alpha-cuprous azide; vdW-DF-cx; volume 12 Å3/atom
Sn2ZnSr2OS6 (P-421m, tetragonal); DFT (PBEsol); volume 24 Å3/atom
barium nickel tantalate (P-3m1, trigonal); PBE+D3; volume 14 Å3/atom; vs experiment: volume = 13.53 Å³/atom (diffraction)
AlLiSi2O6 (C2/c, monoclinic); RPBE; volume 10 Å3/atom; vs experiment: volume = 9.73 Å³/atom (293 K, diffraction)
CrPdO2 (R-3m, rhombohedral); r2SCANh; volume 11 Å3/atom
scheelite-type barium molybdate(VI); PET-OMATPES (a learned potential that was trained on r2SCAN), at its own relaxed structure and not DFT's; volume 17 Å3/atom; vs experiment: volume = 16.67 Å³/atom (298 K, diffraction)
orthorhombic ZnSiN2 (Pna21); PBE0; volume 10 Å3/atom
Li2SO4·H2O (P21, monoclinic); revPBE+D3; volume 10 Å3/atom; vs experiment: volume = 10.33 Å³/atom (diffraction)
InRbS2 (C2/c, monoclinic); AM05; volume 30 Å3/atom; vs experiment: volume = 29.33 Å³/atom (diffraction)
argyrodite-type Ag7AsS6; revPBE+D3; volume 19 Å3/atom; vs experiment: volume = 20.52 Å³/atom (diffraction)
cadmium(II) telluride; DFT (LDA); volume 33 Å3/atom; vs experiment: volume = 34.01 Å³/atom (diffraction)
tetragonal tungsten silicide; hybrid DFT (HSE06); volume 13 Å3/atom; vs experiment: volume = 13.48 Å³/atom (diffraction)
HoN (Fm-3m); revPBE+D3; volume 14 Å3/atom; vs experiment: volume = 14.44 Å³/atom (diffraction)
chalcopyrite copper iron disulfide; BEEF-vdW; volume 19 Å3/atom; vs experiment: volume = 18.22 Å³/atom (diffraction)
Cu2BaGeS4 (P3121, trigonal); r2SCAN+D3; volume 21 Å3/atom; vs experiment: Cu2BaGeS4 (P31): volume = 21.65 Å³/atom (diffraction)
D022 niobium trialuminide; r2SCAN-L; volume 16 Å3/atom